Computed values

| Formula | Space group | Case | Method | Remark | Highest zone-center phonon frequency [cm⁻¹] | measured |
|---|---|---|---|---|---|---|
| Bi2Al2As3Br3 | - | sheet | rVV10 | without LO-TO splitting | 450 | - |
| trigonal TiS2 | P-3m1 | biaxially strained by +1.2% in the (0001) plane | DFT (LDA) | without LO-TO splitting | 383 | - |
| CsCl-type AgLi | Pm-3m | +2% [110] uniaxial strain, lateral dimensions fixed | PET-OMat-S (machine-learned potential) | without LO-TO splitting | 309 | - |
| Ti2Pt2SiGe | P-4m2 | -2.4% uniaxial strain along [100] | DFT (r2SCAN) | without LO-TO splitting | 340 | - |
| rhombohedral ScBN2 | R3m | - | PET-OMAD-S (machine-learned potential) | without LO-TO splitting | 936 | - |
| PtSnSe4 | - | sheet, uniaxially strained in-plane by +2.4%, normal to a shortest lattice vector, remaining dimensions unchanged | PET-OMAD-S+D3(BJ) (machine-learned potential) | without LO-TO splitting | 231 | - |
| orthorhombic Al3BSb2As2 | Pmm2 | - | DFT (LDA) | without LO-TO splitting | 542 | - |
| InCuSe | Cmme | - | SevenNet-l3i5 (machine-learned potential) | without LO-TO splitting | 305 | - |
| cubic SnLiMg | F-43m | - | DFT-PBE | without LO-TO splitting | 371 | - |
| trigonal TiCdNSb | P3m1 | - | DFT-PBE | without LO-TO splitting | 801 | - |
| tetragonal Al2Cu | I4/mmm | with the lattice vectors of RuAl2 | PET-OMat-S (machine-learned potential) | without LO-TO splitting | 374 | - |
| orthorhombic VZr2HfO8 | Amm2 | - | MACE-MPA-0 (machine-learned potential) | without LO-TO splitting | 672 | - |
| InAgO | C2/m | - | SevenNet-0 (machine-learned potential) | without LO-TO splitting | 487 | - |
| 9R Li | - | -1% uniaxial strain parallel to [0001] | MEAM (force field) | without LO-TO splitting | 230 | - |
| cubic perovskite CaCsF3 | - | - | DFT-PBEsol | without LO-TO splitting | 359 | - |
| tetragonal GeHfO4 | P-421m | - | MACE-MPA-0 (machine-learned potential) | without LO-TO splitting | 780 | - |
| hexagonal SnGe | P63/mmc | - | DFT-PBE | without LO-TO splitting | 132 | - |
| trigonal ZnHgS2 | P3m1 | - | PBE+D3(BJ) | without LO-TO splitting | 325 | - |
| rhombohedral GaInO3 | R32 | biaxially strained by -0.75% in the (10-10) plane | DFT-PBE | without LO-TO splitting | 606 | - |
| orthorhombic Ga7P6As | Imm2 | - | MACE-MPA-0 (machine-learned potential) | without LO-TO splitting | 362 | - |
| hexagonal WS2 | P63/mmc | biaxially strained by +2% in the (0001) plane | r2SCAN+D3(BJ)-ATM | without LO-TO splitting | 432 | WS2 (P63/mmc): highest zone-centre phonon = 438 cm⁻¹ (at 300 K, by infrared reflectance, on a pressed pellet) |
| Al2NP | P3m1 | +1.2% biaxial strain in the (10-10) plane | DFT-PBEsol | without LO-TO splitting | 626 | - |
| orthorhombic BiSrLa | Imm2 | - | PET-MAD-S 1.6 (machine-learned potential) | without LO-TO splitting | 127 | - |
| SnSSe | - | sheet, biaxial in-plane strain ε = +3% | PET-OMAD-S (machine-learned potential) | without LO-TO splitting | 302 | - |
| tetragonal PbCO4 | P4/nbm | - | MACE-MPA-0 (machine-learned potential) | without LO-TO splitting | 914 | - |
| tetragonal GaIn5Sb6 | P-4m2 | - | PET-MAD-S 1.6+D3(BJ) (machine-learned potential) | without LO-TO splitting | 205 | - |
| tetragonal CuNaS | P4/nmm | - | DFT (LDA) | without LO-TO splitting | 282 | - |
| rhombohedral Zn2CdMg2S5 | R3m | - | MACE-MPA-0 (machine-learned potential) | without LO-TO splitting | 374 | - |
| NbMoS2Se2 | P-6m2 | - | GFN1-xTB (tight binding) | without LO-TO splitting | 380 | - |
| rock salt TiC | - | - | optB86b-vdW | without LO-TO splitting | 526 | - |
| CdCl2-type CoCl2 | - | +0.8% uniaxial strain parallel to [11-20] | rVV10 | without LO-TO splitting | 248 | - |
| trigonal Ga2TeSe | P-3m1 | -2.4% uniaxial strain parallel to [0001] | MACE-MPA-0+D3(BJ) (machine-learned potential) | without LO-TO splitting | 274 | - |